Simulation summary

vdW-DF-cx gives CsTmZnTe3 [Cmcm] a formation energy of -1.1 eV per atom.
vdW-DF3-opt2 gives gallium trichloride [C2/m] a formation energy of -1.2 eV per atom. In experiments on GaCl3 (C2/m), the formation enthalpy is -525 kJ/mol (298 K, thermochemical tables).
MS2 gives LaPdBi [F-43m] a lattice constant a of 6.856 Å. Experimentally, LaPdBi (F-43m) has a = 6.82 Å.
HSE06 with spin-orbit coupling gives Pb4V2O4(Se2O5)(SeO3)4 [Fdd2] (on the HSE06 structure) a calculated least direct gap of 3.74 eV.
PBE+D3 gives BaY2CuO5 [Pnma] a static dielectric constant of 21. Measurements on BaY2CuO5 (Pnma) find a static permittivity of 8.3 (ceramic, microwave frequency, cold isostatically pressed).
MS2 predicts that Ca3Cr2Si3O12 [Ia-3d] has a calculated band gap of 3.6 eV.
LAK predicts that Nb [Im-3m] has a volume of 19 Å³ per atom. Experimentally, it has a volume of 17.98 Å³/atom (diffraction).
B3LYP gives cesium thiocyanate [Pnma] (remark: it relaxed far from the starting structure) a formation energy of -0.5 eV per atom. When CsSCN (Pnma) is measured, the formation enthalpy is -50 kcal/mol (298 K, thiocyanate).
HSE06 gives Y5Sn3 [P63/mcm] a magnetic moment of 0.0 μB per atom.
r2SCAN+D4 gives ferroelectric lithium tantalate a formation energy of -3.0 eV per atom. As measured, it has a formation enthalpy of -1416 kJ/mol (rhombohedral, powder, 298 K, oxide melt solution calorimetry with thermochemical cycle).
HSE06 gives Mn2SiO4 [Pnma] an elastic constant C33 of 252 GPa, an elastic constant C44 of 51.5 GPa and an elastic constant C66 of 39.9 GPa.
optB88-vdW predicts that kagome Fe3Sn2 [R-3m] has a volume of 16 Å³ per atom.
PBE predicts that cubic Laves phase HfMo2 has a lattice constant a of 7.569 Å. In experiments on HfMo2 (Fd-3m), a = 7.56 Å (C15 Cu2Mg type).
optB86b-vdW predicts that hübnerite (manganese tungstate) has a calculated least direct gap of 1.33 eV.
r2SCAN+D4 gives transjordanite (dinickel phosphide) a volume of 11 Å³ per atom. Experiment gives it a volume of 11.17 Å³/atom (diffraction).
HSEsol predicts that manganese germanium diarsenide [I-42d] has a formation energy of -0.2 eV per atom.
vdW-DF-cx predicts that BaPd(IO3)4 [P1] has a formation energy of -0.8 eV per atom.
SCAN predicts that Ca5(BO3)3F [Cm] has a formation energy of -3.3 eV per atom.
r2SCAN0 predicts that cadmium chloride [R-3m] (on the r2SCAN+rVV10 structure) has a calculated band gap of 6.0 eV. Measurements on CdCl2 (R-3m) find a band gap of 6.4 eV (single crystal, near-normal-incidence reflectance).
LDA gives spinel sodium tungstate a static dielectric constant of 6. In the lab, Na2WO4 (Fd-3m) shows a static permittivity of 5.6 (ceramic, microwave frequency).
PBE0 gives red bronze KMo3O9 [C2/m] a volume of 14 Å³ per atom. Experimentally, KMo3O9 (C2/m) has a volume of 13.59 Å³/atom (diffraction).
r2SCAN predicts that chalcopyrite CdSnAs2 [I-42d] has a bulk modulus of 55 GPa.
HSEsol predicts that ilmenite-type cobalt titanate has a static dielectric constant of 20. As measured, it has a static permittivity of 18.96 (powder, 0 K, capacitance at 1 kHz).
r2SCAN0 gives scheelite strontium tungstate [I4_1/a] (on the r2SCAN structure) a calculated least direct gap of 7.16 eV.
PBE0 gives LaNi12B6 [Cmc2_1] a magnetic moment of 0.0 μB per atom.
SCAN predicts that Ba2InSbSe5 [Cmc21] has a volume of 30 Å³ per atom. Experiment gives it a volume of 29.56 Å³/atom (153 K, diffraction).
BLYP gives rutile magnesium fluoride [P4_2/mnm] a bulk modulus of 89 GPa. Experiment gives it a bulk modulus of 99.1 GPa.
revPBE+D3 gives pyrite-type rhodium diselenide a magnetic moment of 0.0 μB per atom.
RPBE gives Cs2CuNbSe4 [Fddd] a formation energy of -1.0 eV per atom.
HSE06 predicts that Heusler Ru2TiSn [Fm-3m] has a formation energy of -0.8 eV per atom.
vdW-DF-cx gives B2 ScRh [Pm-3m] a volume of 16 Å³ per atom. In the lab, it shows a volume of 16.45 Å³/atom (diffraction).
BLYP predicts that CrF2 [P21/c] has a lattice constant a of 3.773 Å, a lattice constant b of 4.792 Å, a lattice constant c of 5.561 Å and a cell angle β of 119.81 degrees. When it is measured, a = 3.513, b = 4.713, c = 5.565 Å (293 K, powder XRD, on the paper's own axes).